With DFT (r2SCAN), we obtain for yttrium chromite (Pnma) (remark: not the ground state) an a-axis lattice constant of 5.548 Å, a b-axis length of 7.552 Å, a cell length c of 5.246 Å, a mass per unit volume of 5.708 g cm⁻³, a mean NN distance of 2.037 Å and a separation of the closest pair of atoms of 1.983 Å. As measured, it has a = 5.521, b = 7.532, c = 5.24 Å (powder XRD structure refinement, on the paper's own axes) and a density of 5.746 g/cm³ (perovskite, from unit-cell volume). Calculations on RhNiCuZn (F-43m) with DFT (r2SCAN) yield an a-axis lattice constant of 5.803 Å, a mass per unit volume of 9.874 g cm⁻³, a mean NN distance of 2.513 Å and a separation of the closest pair of atoms of 2.513 Å. With DFT (r2SCAN), we obtain for Hf2Ti2C3N (R-3m) an a-axis lattice constant of 3.163 Å, a cell length c of 30.91 Å, a mass per unit volume of 9.349 g cm⁻³, a mean NN distance of 2.213 Å and a separation of the closest pair of atoms of 2.172 Å. With DFT (r2SCAN), we obtain for LaNiGe2 (Cmcm) an a-axis lattice constant of 4.323 Å, a b-axis length of 16.88 Å, a cell length c of 4.236 Å, a mass per unit volume of 7.367 g cm⁻³, a mean NN distance of 2.576 Å and a separation of the closest pair of atoms of 2.358 Å. Calculations on orthorhombic triiron boride (Pnma) with DFT (r2SCAN) yield an a-axis lattice constant of 5.491 Å, a b-axis length of 6.700 Å, a cell length c of 4.324 Å, a mass per unit volume of 7.447 g cm⁻³, a mean NN distance of 2.101 Å and an average distance from Fe to its 2 nearest neighbors of 2.119 Å. In the lab, it shows a = 5.43, b = 6.66, c = 4.45 Å (polycrystal, X-ray and electron diffraction, on the paper's own axes). In the lab, Fe3B (phase not stated) shows a density of 7.383 g/cm³ (X-ray). Calculations on BaZnSe2 (P42/m) with hybrid DFT (HSE06) yield an a-axis lattice constant of 7.302 Å, a cell length c of 5.368 Å, a mass per unit volume of 4.185 g cm⁻³, a mean NN distance of 2.686 Å and a separation of the closest pair of atoms of 2.504 Å. With DFT (r2SCAN), we obtain for Ag substituting for Hg (site 1 of 3) in Cd5Hg3Se4Te4 (Pm) (1 in 6) an a-axis lattice constant of 7.363 Å, a b-axis length of 4.448 Å, a cell length c of 15.58 Å, an average distance from the dopant site to its 4 nearest neighbors of 2.680 Å and a volume change per atom of -0.937 %. Calculations on ordered InSe0.5S0.5 (Pmn21) with HSE06+D3 yield an a-axis lattice constant of 3.948 Å, a b-axis length of 16.93 Å, a cell length c of 6.837 Å, a mass per unit volume of 4.951 g cm⁻³, a mean NN distance of 2.550 Å and an average interlayer distance d of 8.467 Å.